* AuBa₂P in R3m: GW (G0W0 from r2SCAN) computed E_gap 1.39 eV
* Ta3VPt4 in I4/mmm: HSE computed E_gap 0.00 eV
* PbAlLa in I4₁md: GGA-PBEsol computed E_gap 0.00 eV
* InGa3P3As in Amm2: DD-r2SCANH computed E_gap 1.85 eV
* AlGa₃BP₅ in R3m: r²SCAN computed E_gap 1.03 eV
* Cd₄Mg₂S₃Se₃ in P3m1, +2% biaxial strain in the (0001) plane, other dimensions held: HSE computed E_gap 2.00 eV
* BeNaN in Cmce: HSE computed E_gap 2.44 eV
* In₂AgAu in Pm: r2SCAN+SOC computed E_gap 0.00 eV
* Ag₂MgGeS₄ in I4̄, on the lattice of MgAg2SnS4: DD-RSH-CAM computed E_gap 2.73 eV
* CdI2-type nickel dioxide, -1.6% uniaxial strain along [1-100]: r2SCAN+D3(BJ) (remark: doubtful: two programs disagree under rVV10) computed E_gap 1.32 eV
* InAgBr₂I₂ in P1: GW (G0W0 from r2SCAN) computed E_gap 3.94 eV
* Ga₅InP₅As in P3m1: B3LYP computed E_gap 2.05 eV
* magnesium orthovanadate in Cmce: HSE computed E_gap 5.09 eV [experiment: optical gap 3.85 eV (fundamental absorption boundary, optical absorption)]
* ThSi2-type YSi2 in I41/amd, +1.5% biaxial strain in the (001) plane, other dimensions held: HISS computed E_gap 0.00 eV [experiment: unstrained YSi2 (phase not stated): band gap 0 eV (metallic, no gap)]
* ZnPtVLi in F4̄3m, on the lattice of LiNbPtZn: HSE computed E_gap 0.74 eV
* Sn2Hg2ZnS5 in I-4m2: HSE computed E_gap 0.63 eV
* SiP in I4mm, on the lattice of GeP: HSE computed E_gap 0.00 eV [experiment: unstrained SiP (Cmc21): band gap 1.71 eV]
* InHBr₂ in P6₃/mmc: CAM-B3LYP computed E_gap 3.78 eV
* Ba4Cu in Pm-3m: DFT-LDA computed E_gap 0.00 eV
* RhKSe₂ in R3m, +3% biaxial strain in the (0001) plane, other dimensions held: HSE computed E_gap 1.59 eV
* Zn₂CuRu in P4/mmm: GGA-PBEsol computed E_gap 0.00 eV
* ZnMg₂P₂ in P3m1, on the lattice of Mg2ZnAs2: HSE computed E_gap 1.50 eV
* Zn₂CuAg in I4̄m2: HSE computed E_gap 0.00 eV
* ordered In₀.₇₅Al₀.₂₅N in Cm, on the lattice of Ga3AlN4: SCAN0 (remark: doubtful) computed E_gap 1.60 eV